First-principles data

When Fe₃Pt₂Pd₃ (No. 115) is calculated with DFT-r2SCAN, the density of states within about 0.2 eV of the Fermi level is 0.700 states/eV per atom, the spin polarisation near the Fermi level is -55.63 % and the largest spin moment on one atom is 3.337 μB. We ran PET-MAD-S 1.6 (machine-learned potential) on In₂Ga₅As₇ (No. 1) (+1.2% biaxial strain in the (100) plane) and found that its volume is 24.8 Å³ per atom. When MoSSe (No. 187) (+6.75% shear strain between [11-20] and [1-100]) is calculated with GFN1-xTB (tight binding), the energy relative to the unstrained cell is 13.75 meV/atom and the shear stress is 3.426 GPa. When tetragonal SiS₂ (No. 122) is calculated with PET-OMat-S+D3(BJ) (machine-learned potential), the volume is 21.3 Å³ per atom. In experiments on it, the volume is 21.34 Å³/atom (diffraction).